First-principles data

vdW-DF-cx predicts that SnKN (P6_3mc) has a heat of formation of -0.14 eV atom⁻¹.
PBEsol+DMFT at 600 K, paramagnetic gives TiLaBaO4 (P4/nmm) (double counting: following, kelvin: 600) a DMFT bandgap E_g in the PM phase of 0.0 eV, a DMFT mass enhancement of 2.5, a DMFT-calculated electronic heat capacity coefficient per f.u. of 25.6 mJ/(mol K²), a DMFT long-time local moment along one axis in the paramagnetic state, maximum over sites of 0.6 μB and a largest DMFT instantaneous local moment m_inst along the spin quantisation axis of 1.32 μB.
r²SCAN predicts that Y12Ni6In (Im-3) has a magnetization M of 0.10 μ_B/atom.
PBE predicts that EuOHCl (P6_3mc) has a volume of 18.6 Å^3/atom.
r²SCAN gives K2RbAs (Fm-3m) a magnetization M of 0.00 μ_B/atom.
r²SCAN gives Na11Mn8(AsO4)As8 (P2) a maximum local magnetic moment of 3.95 μB, a magnetization of 0.00 T and an E(lowest non-FM order) − E(FM) of -465 meV per magnetic atom.
r²SCAN gives TiNi2Ge (Fm-3m) a volume of 12.4 Å^3/atom.
HSE06 predicts that LaCN2Cl (Pnma) has a calculated band-gap energy of 4.68 eV.
Experimentally, Sn (grey, Fd-3m) has a formation enthalpy of -2.1 kJ/mol, or -0.0218 eV/atom (relative to white Sn). r²SCAN predicts that Sn (P2/m) has a heat of formation of 0.07 eV atom⁻¹.
In experiments on Rh2O3 (III, Pbca), the band gap is 1.2 eV. r²SCAN predicts that Rh2O3 (P3m1) has a calculated E_g (direct) of 0.89 eV.
Measurements on YNaS2 (R-3m) find a volume of 22.49 Å³/atom (302 K, diffraction). RPBE gives YNaS2 (R-3m) (compare: mixture) a V_0 (RPBE) of 23.90 Å^3/atom and a ΔE_f (RPBE) of -1.820 eV atom⁻¹.
r²SCAN predicts that U5BC2 (R-3m) has a volume of 15.3 Å^3/atom.
r2SCAN+rVV10 predicts that CuKS (Pnma) has a density of 2.62 g/cm^3, an energy above the convex hull of competing phases of 36 meV per atom and a cohesive energy E_c of 3.53 eV atom⁻¹.
r2SCAN+rVV10 predicts that CaRb2SiS4 (I-42m) has a heat of formation of -1.51 eV atom⁻¹.
r2SCAN+rVV10 gives MnCu2Te2 (C2/c) a volume of 23.1 Å^3/atom.
r2SCAN+U predicts that FeCaF6 (C2) has a heat of formation of -2.90 eV atom⁻¹.